WC predicts that AlGa2PSb2 [P3m1, no. 156] (biaxial ε∥ = -1%, (10-10) plane) has a calculated band-gap energy of 0.00 eV.
DD-RSH-CAM predicts that Cs3FrBr4 [Cmmm, no. 65] ((010) plane strained biaxially by -2.25%, remaining dimensions unchanged) has a calculated band-gap energy of 7.44 eV.
HISS+SOC gives TiSi6C7 [R3m, no. 160] a calculated band-gap energy of 1.81 eV.
HSE12s gives PbSn2Si [P-6m2, no. 187] (constrained to the Sn2GeSi lattice) a calculated band-gap energy of 0.00 eV.
DD-RSH-CAM gives lead thiosilicate [Ama2, no. 40] a calculated band-gap energy of 2.76 eV.
HSE06 predicts that In2CdSr3 [P4/mmm, no. 123] has a calculated band-gap energy of 0.00 eV.
Measurements on unstrained InSb (zinc blende, F-43m) find a band gap of 0.17 eV (300 K, FTIR transmittance). r²SCAN gives wurtzite indium antimonide (shear strain of +3% between the [0001] and [1-100] directions) (remark: doubtful: the gap is so narrow that the bands may be crossed or inverted) a calculated band-gap energy of 0.07 eV.
Experiment gives Al2Ru (Fddd) a band gap of 0.3 eV (polycrystal, 95% dense, Arrhenius fit of resistivity above 500 K). r²SCANh predicts that C54 Al2Ru has a calculated band-gap energy of 0.60 eV.